Simulation summary

| crystal | symmetry | method | volume per atom [Å³ per atom] | observed |
|---|---|---|---|---|
| PbGaF7 | #152 | DFT (r2SCAN) | 15.4 | - |
| Ca2CdO3 | #70 | DFT (r2SCAN) | 13.5 | - |
| ScTi6C3O6 | #162 | DFT (r2SCAN) | 10.9 | - |
| AgPO3 | P21/c | DFT (r2SCAN) | 13.2 | volume 13.24 Å³/atom (293 K, diffraction) |
| AgCuReCl6 | #146 | r2SCAN+rVV10 | 22.2 | - |
| La12ThAl3N6 | #123 | DFT (r2SCAN) | 24.6 | - |
| AgAu2In3O6 | #12 | r2SCAN+rVV10 | 14.6 | - |
| Lu2O2S | P63/mmc | DFT (r2SCAN) | 15.4 | - |
| NaLiSc2Te4 | R3m | r2SCAN+rVV10 | 27.1 | - |
| LaCuTe2 | #156 | r2SCAN+rVV10 | 30.3 | - |
| P4O6S | #14 | r2SCAN+rVV10 | 15.9 | - |
| Ag2SnF8 | #12 | DFT (r2SCAN) | 14.0 | - |